At the DFT-PBE level, antifluorite Mg2Sn (at 2 gigapascals) shows a lowest optical phonon at the zone centre (negative if imaginary) of 215.1 cm⁻¹.

At the PBE+D3(BJ) level, 2H-WSe2 ((0001)-plane biaxial strain: +2.4%, cell clamped out of plane) shows a calculated band gap of 0.88 eV. In the lab, WSe2 (P63/mmc) shows a band gap of 1.2 eV (n-type).

At the DFT (LDA) level, wurtzite AlN (space group P63mc) (remark: without LO-TO splitting) shows a highest zone-center phonon frequency of 730 cm-1. In experiments on AlN (F-43m), the highest zone-centre phonon is 646 cm⁻¹ (film, infrared spectroscopic ellipsometry).

According to DFT-PBEsol, ZrSiO4 (space group Pmc21) (remark: doubtful) has a mean electron effective mass of 1.47 m_e.

At the DFT (r2SCAN) level, SnGeCO (space group P3m1) shows a density of 5.907 g/cm³, a mean distance to the nearest neighbour of 2.100 Å, a lattice constant a of 3.684 Å, a lattice constant c of 5.245 Å and a mean distance from the Sn site to its 4 nearest neighbours of 2.208 Å.

According to DFT (r2SCAN), Sc2Cd3SnO8 (space group Cm) (ε_[001] = +2%, uniaxial) has a mean electron effective mass of 0.33 m_e.

At the PBE+D3 level, Se (space group C2/m) shows a volume of 22.5 Å³/atom. In experiments on Se (P21/c), the volume is 29.81 Å³/atom (299 K, diffraction).

At the DFT (r2SCAN) level, Ta2O5 (space group Cmmm) (ε_[100] = +1.5%, uniaxial) (remark: doubtful) shows a mean electron effective mass of 0.44 m_e.

At the PBE+D3(BJ) level, Ta2Mo2Se7Te (space group P3m1) shows a formation energy of -0.68 eV/atom.

According to DFT-PBEsol, GeSiCSn (space group Pm) has a volume of 18.1 Å³/atom.

At the HSE06@PBE level, Sn2GeSiO8 (space group I-4) shows a calculated smallest direct gap of 3.392 eV.

According to DFT-PBEsol, Ta3Mo3C4Si2 (space group P-3m1) (remark: doubtful: it includes the strain energy of another functional's geometry) has a formation energy of -0.34 eV/atom.

At the RPBE level, Mo2Ag2Cu (space group I4mm) shows a formation energy of 0.42 eV/atom.

At the DFT-PBEsol level, YGe3 (space group Cmcm) ((001)-plane biaxial strain: -3%, cell clamped out of plane) shows a calculated band gap of 0.00 eV.

At the vdW-DF-cx level, ScBi2FeO6 (space group C2/m) shows a density of states within about 0.2 eV of the Fermi level of 0.477 states/eV per atom, a spin polarisation near the Fermi level of -76.98 % and a largest spin moment on one atom of 2.243 μB.

According to GFN1-xTB (tight binding), GeSi2N4 (space group P21/m) ((001)-plane biaxial strain: +2%, cell clamped out of plane) has an energy relative to the unstrained cell of 11.16 meV/atom and a mean in-plane stress, positive in tension of 7.266 GPa.

At the DFT-PBE level, NaLi3H4 (space group Pmmm) (under biaxial strain of +0.75% in the (100) plane) shows a static dielectric constant of 40.2.

At the DFT-PBEsol level, SrCaTi2O6 (space group Fm-3m) shows a volume of 11.6 Å³/atom.

At the rev-vdW-DF2 level, SnPtTe4 (space group P2/m) shows a lattice constant a of 5.513 Å, a lattice constant b of 4.164 Å, a lattice constant c of 7.296 Å, a density of 8.171 g/cm³, a mean distance to the nearest neighbour of 2.789 Å and a β of the conventional cell of 90.70 °.

According to rev-vdW-DF2, InGaAlP3 (space group Cm) (under biaxial strain of +0.8% in the (100) plane) has a mean electron effective mass of 0.12 m_e.

At the DFT-PBE level, B11 TiCu shows a formation energy of -0.14 eV/atom. As measured, it has a formation enthalpy of -22.25 kJ/mol, or -0.1153 eV/atom (calorimetry).

At the DFT-PBE level, Al2O3 (space group R3m) (+1.5% uniaxial strain along [11-20]) shows a lattice constant a of 3.028 Å, a lattice constant c of 17.47 Å, a density of 3.621 g/cm³, a mean distance to the nearest neighbour of 1.877 Å, a shortest distance from O to its first shell of neighbours of 1.757 Å and a longest distance from O to its first shell of neighbours of 2.025 Å. When unstrained Al2O3 (phase not stated) is measured, the density is 3.9 g/cm³ (fiber).

According to CHGNet 0.3.0 (machine-learned potential), cubic BaSnO3 (space group Pm-3m) (ε_[111] = -1%, uniaxial) has a lowest optical phonon at the zone centre (negative if imaginary) of 74.39 cm⁻¹.

At the PET-OMat-S (machine-learned potential) level, alpha-quartz GeO2 (space group P3221) shows an elastic constant C44 of 34.72 GPa. As measured, GeO2 (P3221) has a C44 of 38.6 GPa (single crystal, Brillouin scattering).